Simulation summary

When β-titanium tribromide (P6$_3$/mcm) is calculated with r2SCAN+D3(BJ), the lattice constant a is 6.608 Å, the length of lattice vector c is 5.902 Å, the ρ is 4.280 g/cm3, the average nearest-neighbour interatomic distance is 2.556 Å, the minimum first-shell distance around Br is 2.556 Å and the longest center-to-vertex distance in the Br coordination polyhedron is 2.556 Å. Experimentally, TiBr3 (P63/mcm) has a = 6.595, c = 6.095 Å (powder). Experimentally, TiBr3 (rhombohedral, R-3) has a density of 4.24 g/cm³ (X-ray diffraction).